Computed values

InRhLi<sub>2</sub> (space group F-43m) | PBEsol | bulk elastic modulus 80 GPa
NbTi<sub>2</sub>ZrN<sub>4</sub> (space group P4mm) | r2SCAN | bulk elastic modulus 283 GPa
rock salt potassium bromide (space group Fm-3m), at 1.5 GPa | PBEsol | bulk elastic modulus 23 GPa; vs expt.: KBr (Fm-3m) at ambient pressure: bulk modulus 15.2 GPa
NiMgAs (space group F-43m) | PBEsol | bulk elastic modulus 103 GPa
Ni<sub>3</sub>LiH<sub>4</sub> (space group Pm-3m) | PBEsol | bulk elastic modulus 173 GPa
ZnO (space group F-43m) | PBEsol | bulk elastic modulus 147 GPa; vs expt.: ZnO (zincite, P63mc): bulk modulus 139.4 GPa (polycrystal, 298 K, adiabatic, 99% dense, ultrasonic interferometry)
3C-carborundum, +2% uniaxial strain along [001] | PBEsol | bulk elastic modulus 213 GPa; vs expt.: unstrained SiC (β (cubic), F-43m): bulk modulus 224 GPa
zinc blende magnesium selenide | PBEsol | bulk elastic modulus 48 GPa; vs expt.: MgSe (Fm-3m): bulk modulus 62.8 GPa (powder, energy-dispersive X-ray diffraction under pressure)
TaHfC<sub>2</sub> (space group P4/mmm) | PBEsol | bulk elastic modulus 300 GPa
Ru<sub>2</sub>Nb (space group I4/mmm) | PET-MAD-S 1.6 (machine-learned potential) | bulk elastic modulus 234 GPa
SnO<sub>2</sub> (tin(IV) oxide) (space group P-3m1) | PBE+D3(BJ) | bulk elastic modulus 62 GPa; vs expt.: SnO2 (P42/mnm): bulk modulus 205 GPa
AlInPAs (space group Pmm2), -1% biaxial strain in the (001) plane | PBEsol | bulk elastic modulus 73 GPa
L12 Pt3Pb (space group Pm-3m) | LDA | bulk elastic modulus 222 GPa
Nb<sub>2</sub>WTa (space group F-43m) | r2SCAN | bulk elastic modulus 215 GPa
PbLaTe<sub>2</sub> (space group P4/mmm) | PBEsol | bulk elastic modulus 51 GPa
alpha-elemental tin (space group Fd-3m) | PBEsol | bulk elastic modulus 42 GPa; vs expt.: bulk modulus 43 GPa (diamond cubic (alpha))
CaMg<sub>2</sub>N<sub>2</sub> (calcium magnesium nitride) (space group P-3m1), -0.8% biaxial strain in the (0001) plane | PBEsol | bulk elastic modulus 112 GPa
defect chalcopyrite cadmium aluminum selenide (space group I-4) | PBEsol | bulk elastic modulus 37 GPa; vs expt.: bulk modulus 52.1 GPa (at room temperature, by high-pressure x-ray diffraction)
Nb<sub>2</sub>ZrB<sub>6</sub> (space group R-3m) | PET-OMAD-S (machine-learned potential) | bulk elastic modulus 252 GPa
AlB2-type HfB2 (space group P6/mmm) | PBEsol | bulk elastic modulus 266 GPa; vs expt.: bulk modulus 282 GPa (powder, radial X-ray diffraction under pressure)
C15 BiAu<sub>2</sub> | PBEsol | bulk elastic modulus 123 GPa
B1 sodium fluoride | PBEsol | bulk elastic modulus 49 GPa; vs expt.: bulk modulus 46.5 GPa (ultrasonic)
α-gallium mononitride, at 9 GPa | PBEsol | bulk elastic modulus 228 GPa; vs expt.: GaN (hexagonal, P63mc) at ambient pressure: bulk modulus 210 GPa (Voigt average of measured single-crystal stiffnesses)
fcc Ca (space group Fm-3m) | PBEsol | bulk elastic modulus 18 GPa; vs expt.: bulk modulus 17.5 GPa (298 K)
W2AlN (space group P63/mmc) | PET-OMAD-S (machine-learned potential) | bulk elastic modulus 248 GPa
GeSiC<sub>2</sub> (space group R3m) | PBEsol | bulk elastic modulus 182 GPa
TaAs (tantalum monoarsenide) (space group Fdd2) | PET-OMAD-S (machine-learned potential) | bulk elastic modulus 179 GPa
cubic aluminum monophosphide | PBEsol | bulk elastic modulus 87 GPa; vs expt.: bulk modulus 95 GPa
zinc blende ZnS (space group F-43m), -3% biaxial strain in the (001) plane | PBEsol | bulk elastic modulus 89 GPa; vs expt.: unstrained ZnS (F-43m): bulk modulus 77.1 GPa
Zr<sub>2</sub>HfN<sub>3</sub> (space group P-3m1) | PET-OMat-S (machine-learned potential) | bulk elastic modulus 240 GPa
Ti<sub>3</sub>MgB<sub>8</sub> (space group P6/mmm) | PBEsol | bulk elastic modulus 233 GPa
Al3AsSb2 (space group P3m1) | PET-OMAD-S (machine-learned potential) | bulk elastic modulus 54 GPa